ZrS3 (space group P21/m) | OFR2 (remark: without LO-TO splitting) | maximum zone-center phonon frequency (no LO-TO splitting) 516 1/cm [measured: highest zone-centre phonon 529 cm⁻¹ (298 K, Ag mode, Raman)]
terbium iron garnet (Tb₃Fe₅O₁₂) | rev-vdW-DF2 (remark: 4f levels left out) | theoretical smallest valence-to-conduction band separation at the same k-point 0.65 eV
EuB6 (space group Pm-3m) | DFT-r2SCAN | incompressibility 158 GPa [measured: bulk modulus 167 GPa (single crystal, 200 K, ultrasonic)]
orthorhombic PrScO₃ | B3LYP | low-frequency dielectric constant 24.7 [measured: PrScO3 (Pnma): static permittivity 29 (film, along b, microwave microscopy)]